Computed values

When MgSnSiO₅ [Amm2] (under uniaxial strain of +1.6% in the [001] direction) is calculated with r²SCAN, the conduction-band effective mass is 0.38 m0.
When HfNbTi₂Si₄ (hafnium niobium titanium silicide) [Pmmm] is calculated with PBEsol, the theoretical density is 6.521 g/cc, the nearest-neighbor distance averaged over all atoms is 2.595 Å, the a is 3.630 Å, the lattice parameter b is 4.444 Å, the c is 7.570 Å and the mean distance between the niobium site and the 12 closest atoms is 2.838 Å.
We ran PBEsol on ZrTi7Si8 [Pmmm] and found that its cell volume per atom is 14.6 Å^3/atom.
We ran PBE on Cs₂Pb₂Cl₃Br₃ [P-4m2] (+1% isotropic strain within the (001) plane) and found that its calculated bandgap energy is 1.94 eV. Experiment gives unstrained CsPbBr1.5Cl1.5 (alloy, Pnma) a band gap of 2.72 eV.
When YIn2N3 [Immm] (on the lattice of YSc2N3) is calculated with WC, the calculated min. direct gap is 0.985 eV.
We ran r²SCAN on Ba₂BiTaO₆ (barium bismuth tantalum oxide) [P4/mmm] and found that its cell volume per atom is 15.8 Å^3/atom.
We ran LDA on IrAgCu [Imm2] (at 3 GPa) and found that its density of states within about 0.2 eV of the Fermi energy is 0.726 states/eV per atom and its ⟨v_F⟩ is 4.573 10⁵ m/s.
When K₄PBr [R-3m] is calculated with r²SCAN (remark: doubtful: the gap is so narrow that the bands may be crossed or inverted), the calculated min. direct gap is 0.261 eV.
We ran LDA on Al₂PAs [P-4m2] and found that its c33 is 122.1 GPa, its c44 is 59.25 GPa, its Poisson's ratio (Hill) is 0.262, its hardness (Vickers, empirical estimate) is 6.943 GPa, its v_L (polycrystal) is 6.741 km/s and its polycrystalline transverse sound velocity is 3.826 km/s.
When HgBe₂S₃ (mercury beryllium sulfide) [P6₃mc] is calculated with MACE-MPA-0 (machine-learned potential), the c44 is 29.91 GPa.
We ran LDA on Sn₃SSe₅ [P3m1] and found that its conduction-band effective mass is 0.26 m0.
When Na2GeO2 [C2/c] is calculated with PBEsol, the calculated min. direct gap is 1.809 eV.
We ran r²SCAN on ScIn₄Al₃N₈ (scandium indium aluminum nitride) [Pm] and found that its hole eff. mass (directional harmonic avg.) is 0.666 m0.
We ran LDA on corundum-type titanium(III) oxide [R-3c] (+3% isotropic strain within the (0001) plane) (remark: doubtful) and found that its density of states within about 0.2 eV of the Fermi energy is 0.329 states/eV per atom.
We ran LAK on Li₄SrCS [P-6m2] and found that its conduction-band effective mass is 0.34 m0.
When TaMoS2Se2 [P3m1] (-1.5% biaxial strain in the (0001) plane) is calculated with LDA, the calculated bandgap energy is 0.00 eV.
When Ga4TeSeS2 [P3m1] (-3% biaxial strain in the (0001) plane) is calculated with r²SCAN+D3(BJ), the calculated bandgap energy is 0.36 eV.
When NbV [Pm-3m] is calculated with PBE, the theoretical density is 7.517 g/cc, the nearest-neighbor distance averaged over all atoms is 2.743 Å, the a is 3.167 Å and the mean distance between the vanadium site and the 8 closest atoms is 2.743 Å.
We ran rev-vdW-DF2 on GaB₅N₆ [P-62m] (-1.6% isotropic strain within the (11-20) plane) and found that its calculated min. direct gap is 3.838 eV.
We ran HSE06 on Pb₂HfTiO₆ (lead hafnium titanium oxide) [Pmm2] (+1% biaxial strain in (001), no Poisson relaxation) and found that its calculated min. direct gap is 3.667 eV.
When intermetallic Ta₂Mo₃Co₃ [Amm2] (P = 7.5 GPa) is calculated with PET-OMat-S (machine-learned potential), the cell volume per atom is 14.1 Å^3/atom.
When spinel nickel chromite [Fd-3m] is calculated with r²SCAN, the density of states within about 0.4 eV of the Fermi energy is 0.480 states/eV per atom, the electron spin polarization in an energy window around E_F is 100 % and the largest local magnetic moment (spin contribution) is 2.840 μ_B. In the lab, NiCr2O4 (Fddd) shows an ordered moment of 1.83 μB (for Ni, 2 K, neutron powder diffraction).
We ran PBE on LuMnC₂ (lutetium manganese carbide) [Pnma] and found that its formation energy is -0.08 eV atom⁻¹.
When Pb₃Ti₂SnO₉ (lead titanium tin oxide) [Pm] (+2% isotropic strain within the (001) plane) is calculated with PBEsol, the longest Ti bond length in the first coordination shell is 2.266 Å and the lattice strain perpendicular to the (001) planes is -1.423 %.
We ran PBE on Rb4P3Br3 [Cm] and found that its cell volume per atom is 46.9 Å^3/atom.
We ran PBE+D3(BJ) on AuSbAsCl [P3m1] (P = 4 GPa) and found that its density of states within about 0.4 eV of the Fermi energy is 0.413 states/eV per atom.
We ran PBE on FeCoB₂ (iron cobalt boride) [I-4m2] (-2.25% isotropic strain within the (001) plane) and found that its cell volume per atom is 7.7 Å^3/atom.
When GeSiO₄ [C222₁] (under uniaxial strain of -1% in the [001] direction) is calculated with PBEsol, the hole eff. mass (directional harmonic avg.) is 2.530 m0, the E(ε) − E(0) is 0.296 meV atom⁻¹ and the uniaxial stress (tension positive) is -0.413 GPa.
We ran PET-OMat-S (machine-learned potential) on Ga3N2As [P3m1] and found that its cell volume per atom is 15.2 Å^3/atom.
We ran LDA on Pb₅S₂SeTe₂ [R3m] (remark: doubtful: the gap is so narrow that the bands may be inverted) and found that its conduction-band effective mass is 0.48 m0.
When intermetallic La₃Ir₈Ag [R3m] is calculated with PET-MAD-S 1.6 (machine-learned potential), the cell volume per atom is 18.7 Å^3/atom.
We ran PBE on GePb₈C [Imm2] and found that its density of states within about 0.2 eV of the Fermi energy is 0.433 states/eV per atom.